Relaxed structures from a DFT study of Li on B's site in BP (F-43m)

They can include metastable forms and reference structures, such as a clean host or a free molecule. Learned potentials proposed many of the starting structures, and made any amorphous part.

A periodic cell (B26LiP27, charge +2, net moment 2 μB), relaxed in HSE06 with forces of up to 0.12 eV/Å left:
54
Lattice="-6.8043 0 6.8043 0 6.8043 6.8043 -6.8043 6.8043 0" pbc="T T T"
B -2.277 2.302 0.028
B -4.505 4.527 0.028
B -2.277 0.035 2.302
B -4.523 2.283 2.283
B -0.019 2.27 2.273
B -6.774 4.529 2.302
B -2.264 4.542 2.282
B -4.537 6.783 2.271
P -3.391 3.414 3.413
P -5.663 5.678 3.43
P -7.931 7.948 3.43
B -4.509 0.036 4.53
B -6.772 2.298 4.53
B -4.522 4.544 4.548
B -9.066 9.087 4.548
B -9.064 4.545 4.552
B -6.796 6.814 4.555
B -4.531 9.081 4.554
P -5.666 3.429 5.674
P -7.93 5.681 5.679
P -3.423 5.692 5.684
P -10.182 7.944 5.675
P -5.663 7.946 5.68
P -7.917 10.186 5.684
Li -0.943 5.861 5.853
B -4.555 2.252 6.766
B -6.797 4.552 6.816
B -9.059 6.812 6.816
B -4.532 6.824 6.826
B -6.786 9.076 6.826
B -9.08 11.333 6.812
P -7.931 3.426 7.942
P -10.185 5.678 7.941
P -5.665 5.684 7.941
P -7.927 7.944 7.941
P -3.398 7.952 7.946
P -5.659 10.211 7.947
P -12.421 7.995 8.022
P -10.214 10.201 7.984
P -7.997 12.417 8.109
B -4.538 4.553 9.081
B -6.788 6.822 9.076
B -9.057 9.073 9.081
P -7.922 5.686 10.179
P -10.213 7.97 10.203
P -5.66 7.951 10.204
P -12.449 10.201 10.202
P -7.941 10.215 10.22
P -10.2 12.471 10.22
B -9.09 6.825 11.32
B -13.588 11.324 11.321
P -8.026 8.111 12.392
P -12.305 12.385 12.39
P -10.197 10.217 12.482

A periodic cell (B26LiP27, charge +2), relaxed in HSE06:
54
Lattice="-6.8043 0 6.8043 0 6.8043 6.8043 -6.8043 6.8043 0" pbc="T T T"
B -2.273 2.297 0.024
B -4.508 4.53 0.024
B -2.272 0.043 2.292
B -4.525 2.28 2.286
B -0.018 2.266 2.258
B -6.769 4.529 2.296
B -4.546 6.784 2.253
P -3.391 3.415 3.41
P -5.663 5.682 3.422
P -7.928 7.948 3.423
B -4.519 0.039 4.543
B -6.779 2.291 4.541
B -4.522 4.548 4.543
B -6.796 6.814 4.55
B -9.063 9.088 4.544
B -4.532 9.079 4.547
B -9.063 4.546 4.553
P -5.664 3.431 5.671
P -7.929 5.682 5.677
P -3.421 5.698 5.679
P -10.182 7.947 5.674
P -5.663 7.946 5.676
P -7.912 10.186 5.678
Li -0.943 5.859 5.85
B -4.549 2.259 6.766
B -2.275 4.529 6.804
B -6.797 4.553 6.815
B -9.059 6.814 6.815
B -4.533 6.825 6.824
B -6.785 9.075 6.824
P -7.933 3.427 7.939
P -10.185 5.676 7.938
P -5.666 5.686 7.939
P -7.925 7.944 7.939
P -3.4 7.956 7.943
P -5.656 10.208 7.944
P -12.41 8.012 8.019
P -10.214 10.201 7.982
P -8.035 12.375 8.139
B -9.064 4.547 9.089
B -4.538 4.553 9.076
B -6.787 6.823 9.079
B -9.055 9.074 9.075
P -7.918 5.689 10.187
P -10.211 7.968 10.199
P -5.663 7.952 10.211
P -12.451 10.199 10.196
P -7.944 10.205 10.227
P -10.213 12.465 10.229
B -9.082 6.839 11.324
B -13.567 11.33 11.324
P -8.002 8.087 12.432
P -12.328 12.398 12.424
P -10.199 10.213 12.483

A periodic cell (B26LiP27, charge +1, net moment 1 μB), relaxed in DD-RSH-CAM with forces of up to 0.10 eV/Å left:
54
Lattice="-6.8043 0 6.8043 0 6.8043 6.8043 -6.8043 6.8043 0" pbc="T T T"
B -2.275 0.029 2.297
B -4.526 2.28 2.282
B -0.017 2.266 2.26
B -6.78 4.525 2.3
B -4.548 6.786 2.254
P -3.391 3.415 3.41
P -5.662 5.678 3.421
P -7.932 7.948 3.422
B -6.798 2.295 4.532
B -9.066 4.544 4.547
B -4.521 4.548 4.548
B -11.317 6.818 4.533
B -9.062 9.09 4.549
B -4.532 9.079 4.548
B -6.797 6.813 4.551
P -5.67 3.424 5.664
P -7.933 5.679 5.675
P -3.412 5.698 5.679
P -10.188 7.941 5.665
P -5.664 7.945 5.678
P -7.911 10.196 5.679
Li -0.935 5.871 5.868
B -9.079 2.297 6.809
B -4.557 2.251 6.762
B -11.314 4.529 6.81
B -6.796 4.551 6.814
B -9.061 6.814 6.814
B -4.53 6.823 6.826
B -6.787 9.078 6.826
B -9.078 11.333 6.815
P -7.937 3.422 7.936
P -10.191 5.672 7.935
P -5.667 5.686 7.941
P -7.926 7.942 7.941
P -3.391 7.955 7.941
P -5.655 10.216 7.942
P -12.437 7.987 7.999
P -10.215 10.2 7.978
P -7.992 12.416 8.111
B -9.064 4.547 9.086
B -4.539 4.552 9.079
B -6.787 6.822 9.085
B -9.058 9.072 9.078
P -7.921 5.686 10.194
P -10.211 7.963 10.203
P -5.66 7.952 10.217
P -12.455 10.201 10.201
P -7.935 10.21 10.222
P -10.206 12.477 10.222
B -9.08 6.847 11.325
B -13.559 11.332 11.326
P -7.958 8.058 12.465
P -10.198 10.216 12.485
P -12.362 12.443 12.459

A periodic cell (B26LiP27), relaxed in DD-RSH-CAM:
54
Lattice="-6.8043 0 6.8043 0 6.8043 6.8043 -6.8043 6.8043 0" pbc="T T T"
B -2.286 0.01 2.283
B -0.006 2.293 2.287
B -6.797 4.517 2.283
B -4.514 6.796 2.288
P -3.402 3.403 3.393
P -5.67 5.671 3.409
P -7.938 7.938 3.409
B -2.27 2.271 4.54
B -4.534 4.534 4.54
B -6.804 6.805 4.54
P -5.685 3.401 5.659
P -7.941 5.669 5.666
P -3.4 5.685 5.659
P -10.209 7.925 5.659
P -5.668 7.941 5.666
P -7.925 10.209 5.659
B -4.548 2.257 6.765
B -6.806 4.537 6.804
B -2.256 4.548 6.765
Li -13.593 6.821 6.826
B -9.073 6.803 6.805
B -4.535 6.807 6.804
B -6.802 9.073 6.804
P -7.942 3.399 7.924
P -10.211 5.665 7.924
P -5.674 5.675 7.929
P -7.935 7.935 7.929
P -3.397 7.945 7.923
P -5.665 10.211 7.923
P -10.207 10.206 7.967
P -12.348 8.066 8.108
P -8.057 12.355 8.094
B -9.07 4.539 9.066
B -4.546 4.547 9.074
B -6.804 6.805 9.071
B -9.061 9.064 9.074
B -4.539 9.07 9.066
P -7.936 5.672 10.203
P -10.194 7.932 10.22
P -5.673 7.938 10.203
P -12.483 10.217 10.22
P -7.928 10.199 10.218
P -10.217 12.483 10.219
B -9.08 6.818 11.319
B -4.529 6.792 11.318
B -11.336 9.077 11.341
B -6.821 9.08 11.319
B -13.592 11.334 11.319
B -9.076 11.338 11.34
P -7.998 8 12.411
P -12.418 12.411 12.41
P -10.206 10.207 12.491
B -9.081 9.083 13.578
B -11.331 11.331 13.578

A periodic cell (B26LiP27, charge -1, net moment 1 μB), relaxed in DD-RSH-CAM with forces of up to 0.11 eV/Å left:
54
Lattice="-6.8043 0 6.8043 0 6.8043 6.8043 -6.8043 6.8043 0" pbc="T T T"
Li -6.795 6.796 0.025
B -9.087 6.799 2.288
P -3.397 3.401 3.389
P -5.665 5.67 3.393
P -7.933 7.936 3.393
B -9.07 4.532 4.537
B -4.532 4.535 4.537
B -6.799 6.803 4.536
B -9.066 9.071 4.536
P -5.671 3.393 5.658
P -7.935 5.668 5.663
P -3.39 5.675 5.658
P -10.208 7.933 5.658
P -5.664 7.939 5.663
P -7.928 10.213 5.659
B -4.526 2.274 6.795
B -6.799 4.532 6.803
B -2.269 4.529 6.795
B -9.071 6.803 6.803
B -4.528 6.803 6.803
B -6.8 9.074 6.803
P -7.933 3.39 7.923
P -10.211 5.667 7.925
P -5.666 5.67 7.93
P -7.933 7.937 7.93
P -3.387 7.938 7.924
P -10.202 10.205 7.935
P -5.665 10.216 7.924
P -12.372 8.034 8.051
P -8.033 12.376 8.053
B -9.064 4.537 9.061
B -4.536 4.538 9.075
B -11.316 6.807 9.091
B -6.799 6.803 9.072
B -13.599 9.089 9.089
B -9.064 9.068 9.075
B -4.534 9.069 9.061
B -6.805 11.321 9.09
P -7.934 5.668 10.201
P -10.193 7.925 10.211
P -5.665 7.939 10.202
P -12.485 10.211 10.209
P -7.92 10.198 10.21
P -10.21 12.486 10.211
B -9.076 6.82 11.322
B -11.333 9.074 11.34
B -6.818 9.079 11.324
B -13.586 11.33 11.322
B -11.326 13.592 11.321
P -7.991 7.995 12.402
P -12.407 12.41 12.396
P -10.201 10.204 12.486
B -9.073 9.078 13.578
B -11.328 11.331 13.58

A periodic cell (B26LiP27, charge -2), relaxed in DD-RSH-CAM with forces of up to 0.14 eV/Å left:
54
Lattice="-6.8043 0 6.8043 0 6.8043 6.8043 -6.8043 6.8043 0" pbc="T T T"
Li -6.804 6.808 0.061
P -3.4 3.403 3.389
P -5.672 5.675 3.379
P -7.934 7.936 3.379
B -9.075 4.533 4.542
B -4.54 4.542 4.536
B -6.803 6.806 4.536
B -9.065 9.069 4.536
P -5.667 3.392 5.662
P -7.939 5.668 5.664
P -3.389 5.669 5.662
P -10.216 7.943 5.662
P -5.668 7.942 5.665
P -7.94 10.22 5.662
B -6.8 4.533 6.808
B -9.075 6.808 6.806
B -4.531 6.802 6.807
B -11.318 9.097 6.824
B -6.808 9.077 6.807
B -9.094 11.318 6.826
P -7.934 3.387 7.929
P -10.22 5.675 7.93
P -5.666 5.669 7.937
P -7.941 7.941 7.939
P -3.386 7.936 7.93
P -10.207 10.207 7.919
P -5.674 10.224 7.928
P -12.388 8.023 8.003
P -8.024 12.393 8.002
B -9.066 4.542 9.063
B -11.323 6.826 9.093
B -6.804 6.804 9.08
B -13.587 9.089 9.09
B -9.074 9.076 9.084
B -4.541 9.07 9.063
B -11.339 11.339 9.085
B -6.824 11.326 9.09
B -9.09 13.589 9.094
P -7.94 5.67 10.211
P -10.2 7.921 10.211
P -5.668 7.941 10.21
P -12.493 10.212 10.21
P -7.918 10.201 10.211
P -10.212 12.493 10.212
B -9.08 6.829 11.334
B -11.337 9.077 11.346
B -6.826 9.08 11.337
B -13.585 11.335 11.336
B -11.332 13.587 11.336
P -7.986 7.986 12.41
P -12.428 12.43 12.411
P -10.206 10.206 12.49
B -9.074 9.077 13.584
B -11.337 11.34 13.583

A periodic cell (B26LiP27), relaxed in DD-RSH-CAM with forces of up to 0.12 eV/Å left:
54
Lattice="-6.8043 0 6.8043 0 6.8043 6.8043 -6.8043 6.8043 0" pbc="T T T"
Li -6.797 6.812 0.099
B -2.288 0.01 2.283
B -0.007 2.291 2.284
B -6.797 4.516 2.283
B -4.514 6.796 2.285
P -3.402 3.403 3.39
P -5.672 5.674 3.394
P -7.936 7.937 3.394
B -2.267 2.268 4.533
B -9.074 4.535 4.539
B -4.537 4.538 4.533
B -6.804 6.805 4.534
P -5.673 3.404 5.66
P -7.938 5.671 5.663
P -3.402 5.674 5.66
P -10.206 7.936 5.66
P -5.67 7.939 5.663
P -7.934 10.206 5.66
B -4.516 2.291 6.789
B -6.803 4.538 6.803
B -2.286 4.517 6.789
B -9.072 6.805 6.803
B -4.536 6.805 6.803
B -6.804 9.073 6.803
P -7.939 3.401 7.924
P -10.209 5.669 7.924
P -5.672 5.674 7.93
P -7.936 7.936 7.929
P -3.399 7.941 7.924
P -10.205 10.209 7.942
P -5.669 10.209 7.924
P -12.329 8.086 8.081
P -8.077 12.335 8.073
B -9.07 4.538 9.065
B -4.542 4.542 9.074
B -6.804 6.805 9.072
B -9.066 9.069 9.074
B -4.538 9.072 9.065
P -7.938 5.67 10.198
P -10.194 7.935 10.215
P -5.67 7.94 10.198
P -12.481 10.217 10.214
P -7.931 10.198 10.213
P -10.217 12.479 10.214
B -6.8 4.534 11.33
B -9.073 6.805 11.331
B -4.535 6.805 11.331
B -11.338 9.075 11.344
B -6.808 9.076 11.33
P -8.01 8.014 12.391
P -12.402 12.399 12.39
P -10.206 10.207 12.486
B -9.078 9.08 13.593
B -11.334 11.334 13.593

A periodic cell (B26LiP27, charge +2, net moment 2 μB), relaxed in DD-RSH-CAM with forces of up to 0.10 eV/Å left:
54
Lattice="-6.8043 0 6.8043 0 6.8043 6.8043 -6.8043 6.8043 0" pbc="T T T"
B -2.275 2.301 0.028
B -4.507 4.529 0.027
B -2.276 0.035 2.302
B -4.522 2.283 2.283
B -0.018 2.27 2.272
B -6.774 4.529 2.302
B -2.264 4.542 2.282
B -4.538 6.784 2.27
P -3.391 3.414 3.413
P -5.663 5.679 3.429
P -7.93 7.948 3.429
B -4.51 0.036 4.531
B -6.771 2.297 4.532
B -4.522 4.544 4.547
B -9.066 9.087 4.548
B -9.064 4.545 4.553
B -6.796 6.814 4.555
B -4.53 9.082 4.554
P -5.665 3.429 5.674
P -7.93 5.681 5.679
P -3.422 5.693 5.684
P -10.181 7.944 5.675
P -5.663 7.946 5.68
P -7.917 10.186 5.684
Li -0.944 5.86 5.853
B -4.554 2.252 6.766
B -6.797 4.552 6.816
B -9.059 6.812 6.816
B -4.532 6.824 6.826
B -6.786 9.076 6.826
B -9.08 11.332 6.811
P -7.93 3.425 7.942
P -10.185 5.678 7.941
P -5.665 5.684 7.94
P -7.927 7.944 7.941
P -3.398 7.952 7.946
P -5.659 10.211 7.947
P -12.425 7.992 8.017
P -10.214 10.2 7.984
P -7.996 12.417 8.106
B -4.538 4.554 9.081
B -6.788 6.822 9.077
B -9.056 9.072 9.081
P -7.922 5.687 10.18
P -10.214 7.969 10.203
P -5.661 7.95 10.205
P -12.449 10.201 10.203
P -7.941 10.214 10.221
P -10.2 12.471 10.221
B -9.089 6.826 11.32
B -13.587 11.325 11.322
P -8.021 8.107 12.397
P -12.31 12.389 12.395
P -10.197 10.217 12.484

A periodic cell (B26LiP27, charge +2), relaxed in DD-RSH-CAM:
54
Lattice="-6.8043 0 6.8043 0 6.8043 6.8043 -6.8043 6.8043 0" pbc="T T T"
B -2.272 2.296 0.022
B -4.508 4.531 0.022
B -2.271 0.045 2.29
B -4.525 2.28 2.286
B -0.019 2.266 2.256
B -6.768 4.529 2.294
B -4.546 6.782 2.25
P -3.39 3.415 3.409
P -5.663 5.682 3.421
P -7.928 7.948 3.422
B -4.52 0.04 4.545
B -6.779 2.29 4.543
B -2.257 2.284 4.543
B -4.522 4.548 4.542
B -6.796 6.814 4.549
B -4.532 9.079 4.547
B -9.063 4.547 4.552
P -5.664 3.432 5.671
P -7.929 5.682 5.676
P -3.421 5.698 5.678
P -10.181 7.948 5.673
P -5.663 7.946 5.675
P -7.912 10.186 5.678
Li -0.948 5.854 5.849
B -4.547 2.262 6.764
B -2.276 4.528 6.803
B -6.797 4.553 6.815
B -9.058 6.814 6.815
B -4.534 6.825 6.824
B -6.785 9.075 6.824
P -7.934 3.427 7.938
P -10.185 5.675 7.937
P -5.666 5.686 7.939
P -7.925 7.944 7.939
P -3.401 7.956 7.942
P -5.656 10.208 7.943
P -12.409 8.013 8.017
P -10.215 10.2 7.983
P -8.04 12.37 8.141
B -9.064 4.547 9.089
B -4.538 4.554 9.075
B -6.786 6.823 9.079
B -9.055 9.074 9.075
P -7.917 5.689 10.188
P -10.21 7.969 10.199
P -5.663 7.952 10.211
P -12.45 10.2 10.196
P -7.945 10.203 10.228
P -10.215 12.464 10.23
B -9.081 6.839 11.325
B -13.565 11.331 11.326
P -7.993 8.08 12.441
P -12.335 12.406 12.434
P -10.199 10.213 12.483

A periodic cell (B26LiP27, charge +1, net moment 1 μB), relaxed in r2SCAN with forces of up to 0.13 eV/Å left:
54
Lattice="-6.8043 0 6.8043 0 6.8043 6.8043 -6.8043 6.8043 0" pbc="T T T"
Li -5.871 5.866 0.934
B -2.305 0.026 2.279
B -0.027 2.304 2.278
P -3.413 3.411 3.383
P -5.683 5.685 3.418
P -7.954 7.952 3.398
B -2.279 2.282 4.529
B -4.542 4.545 4.521
B -6.82 6.823 4.528
B -2.248 6.791 4.544
P -5.685 3.424 5.648
P -10.219 7.942 5.647
P -7.948 5.681 5.654
P -3.417 5.683 5.653
P -5.677 7.947 5.656
P -7.943 10.218 5.651
B -4.558 2.28 6.751
B -2.29 4.541 6.756
B -6.815 4.551 6.792
B -9.078 6.82 6.784
B -4.546 6.815 6.794
B -6.818 9.077 6.786
P -7.949 3.417 7.919
P -10.198 5.679 7.904
P -5.68 5.681 7.921
P -7.945 7.944 7.919
P -3.41 7.95 7.917
P -5.676 10.197 7.905
P -12.407 8.112 8.048
P -10.218 10.218 7.957
P -8.099 12.405 8.043
B -9.086 4.546 9.057
B -4.551 4.554 9.065
B -11.331 6.829 9.077
B -6.813 6.813 9.056
B -9.07 9.076 9.061
B -4.543 9.085 9.054
B -6.831 11.323 9.081
P -7.943 5.675 10.184
P -5.677 7.948 10.182
P -10.177 7.961 10.228
P -12.478 10.233 10.217
P -7.946 10.191 10.222
P -10.232 12.488 10.214
B -6.815 4.542 11.313
B -4.546 6.814 11.311
B -11.343 9.08 11.333
B -6.807 9.06 11.34
B -9.079 11.346 11.325
P -12.47 12.463 12.384
P -7.923 7.938 12.474
P -10.184 10.191 12.468
B -11.328 11.329 13.533
B -9.057 9.058 13.585
